Sr2FeAlO6 (space group P4/mmm) | r2SCAN meta-GGA | largest spin moment on one atom 2.881 μB
Ga3 La1 Zn1, (100)-oriented slab, thickness ≈ 9 Å, In substituted for the outermost Ga | r2SCAN meta-GGA (remark: doubtful) | density of states within about 0.2 eV of the Fermi level 0.323 states/eV per atom
Ag3 P1 Te4(100) slab (space group Pmn2_1, orthorhombic), slab thickness = 4.3 Å | SOGGA | ionization energy 4.52 eV
purple plague (AuAl2) (space group Fm-3m, cubic) | OFR2 | density of states within about 0.4 eV of the Fermi level 0.303 states/eV per atom
Ag2 As1 S3(010) slab (space group Imm2, orthorhombic), slab thickness = 11.4 Å | DFT-LDA | computed band gap 0.00 eV
ordered MgS0.5Te0.5(110) slab (space group I-42d, tetragonal), slab thickness = 6.4 Å | r2SCAN meta-GGA | ionization energy 5.88 eV
Ag3 Ga9 Sr1 (space group P-1, triclinic), neutral Ga-site vacancy (V_Ga) (site 5 of 5), 26-site supercell | HSE06 hybrid DFT | density of states within about 0.4 eV of the Fermi level 0.284 states/eV per atom
F6 Pb2 Sr1(100) slab (space group Immm, orthorhombic), slab thickness = 8.3 Å | HSE06 hybrid DFT | mean distance to the nearest neighbour 2.362 Å | distance between the film's outermost nuclei 6.171 Å | shortest distance between two atoms 2.310 Å
Co1 Ir2 Ru3 (space group P-3m1, trigonal), Pt substituting for Ir (Pt_Ir), 25% Pt doping | DFT (PBEsol) | density of states within about 0.4 eV of the Fermi level 1.133 states/eV per atom | spin polarisation near the Fermi level -4.48 % | net spin moment of the cell 2.158 μB | largest spin moment on one atom 1.207 μB
Co8 Nb1 W3 (space group P-4m2, tetragonal) | r2SCAN+rVV10 (remark: doubtful: it includes the strain energy of another functional's geometry) | energy of mixing from NbCo2 and WCo2 in the Fd-3m structure -18.89 meV/atom
Cl6 La1 Na3 (space group R-3, rhombohedral) | r2SCAN+rVV10 | volume 27.6 Å³ per atom
Pt2Pd2Sn (space group C2/m) | DFT (PBEsol) | computed band gap 0.00 eV
Ti3Pb (space group Cmcm) | HSE06 hybrid DFT | computed band gap 0.00 eV
Cl2 Ti1 (space group R3m, rhombohedral), nanosheet, 1L | TASK | electron affinity 3.05 eV
Ca2AuGa (space group P4/mmm), neutral Ca vacancy, 32-atom cell | DFT (PBEsol) | density of states within about 0.4 eV of the Fermi level 0.550 states/eV per atom
CoAuSn4 (space group R-3m) | HSE06 hybrid DFT (remark: doubtful: it includes the strain energy of another functional's geometry) | formation energy 0.04 eV per atom
TiTaSn4 (space group I4/mcm), Nb substituting for Ti, 1 in 4 | r2SCAN+SOC | density of states within about 0.4 eV of the Fermi level 0.570 states/eV per atom
Rh2O3(II)-type In2O3(010) slab, slab thickness = 8.3 Å | HSE06@PBE | electron affinity 5.97 eV; vs lab value: In2O3 (Ia-3): electron affinity = 4.45 eV
Al2 La1 Mg1 Pt2 (space group P-3m1, trigonal), Mn substituting for Mg (Mn_Mg), substituted fraction x = 1/6 | DFT (PBEsol) | substitution energy 0.62 eV
YNi2CuGa4 (space group R-3m), (11-20) surface, 10.1 Å film | r2SCAN meta-GGA | density of states within about 0.2 eV of the Fermi level 0.426 states/eV per atom
As2 Ge1, neutral As-site vacancy (V_As) (site 4 of 4) in a sheet, 48-site supercell | WC | ionization energy 5.06 eV
Ag1 Lu1 Te2(100) slab (space group P-42_1m, tetragonal), slab thickness = 10.3 Å | HSE06 hybrid DFT | surface energy 0.41 J/m²
Au1 K2 P1 (space group Cmcm, orthorhombic), Bi substituting for P (Bi_P), substituted fraction x = 1/8 | PET-OMat-S (machine-learned potential) | substitution energy 0.52 eV
CuPbF6 (space group R-3), (11-20) surface, 10.8 Å film | DFT-LDA (remark: doubtful: a missing or small moment may come from starting with too little spin, or none) | work function 8.43 eV
Au6 Ca2 Sb1(10-10) slab (space group P-3m1, trigonal), slab thickness = 11.0 Å | HSE06 hybrid DFT (remark: doubtful: it includes the strain energy of another functional's geometry) | surface energy 0.79 J/m²
AgTlO2 (space group R-3m), (11-20) surface, 12.0 Å film | MS-PBEl | density of states within about 0.2 eV of the Fermi level 0.185 states/eV per atom
Pb3 S4 Se1 Sn2 (space group C2, monoclinic), Bi substituting for Pb (Bi_Pb) (site 3 of 3), substituted fraction x = 1/15 | HSE06 hybrid DFT (remark: doubtful: the cells may differ in a second way, such as a distortion that only some of them made, so their differences needn't come from the stated change) | computed widest gap near the Fermi level 0.399 eV
LiCu2AgCl4 (space group I-4) | r2SCAN0 (remark: doubtful: it includes the strain energy of another functional's geometry) | energy of mixing from LiAg3Cl4 and LiCu3Cl4 in the I-42m structure 3.949 meV/atom
ordered CdSe0.6Te0.4(010) slab (space group R3m, rhombohedral), slab thickness = 4.4 Å | HSE06 hybrid DFT | computed smallest direct gap 2.731 eV; vs lab value: CdSe0.6Te0.4 (hexagonal, P63mc): band gap = 1.55 eV (film, optical absorption)
Ga1 In8 Sn6(10-11) slab (space group R-3, rhombohedral), slab thickness = 13.6 Å | HISS | density of states within about 0.2 eV of the Fermi level 0.371 states/eV per atom
ordered Ta0.1Nb0.9(110) slab (space group P4/mmm, tetragonal), slab thickness = 9.2 Å | HSE06 hybrid DFT | density of states within about 0.2 eV of the Fermi level 1.036 states/eV per atom
Al1 Fe1 Ge1 (space group I4mm, tetragonal), neutral Al-on-Ge antisite (Al_Ge), 27-site supercell | r2SCAN meta-GGA | mean outward shift of the defect site's first shell of neighbours 0.012 Å | largest shift of a host atom 0.053 Å